According to HSE06, the (010) face of monoclinic Tl₂Te₃ (space group C2/c) (12.9 Å thick layer) has a calculated direct band gap of 1.290 eV. Experimentally, bulk Tl2Te3 (C2/c) has a band gap of 0.68 eV.
According to SG4, the (100) face of monoclinic Ca₂Zr₃O₈ (space group C2/m) (10.5 Å thick layer) has a calculated direct band gap of 3.636 eV.
According to HSEsol, a sheet of Mo2S2SeTe (space group Cm) (1 layer) has a calculated direct band gap of 1.917 eV.
At the HSE06@PBE level, the (112̄0) face of trigonal InGaP₂ (space group P3m1) (6.0 Å thick layer) shows a calculated direct band gap of 2.091 eV. In the lab, bulk Ga0.5In0.5P (alloy, F-43m) shows a band gap of 1.9 eV (298 K, direct, random alloy (disordered Ga/In)).